Calculated properties

PbLa$_{2}$HfO$_{6}$ [P2$_{1}$/c, no. 14]
functional: MACE-MPA-0 (machine-learned potential)
formation energy: -3.14 eV/atom

MgTiO3 [P4mm]
functional: SevenNet-l3i5 (machine-learned potential)
formation energy: -2.75 eV/atom
experimental value: MgTiO3 (R-3): formation enthalpy -1570 kJ/mol, or -3.26 eV/atom (298 K, Kubaschewski's thermochemical tables)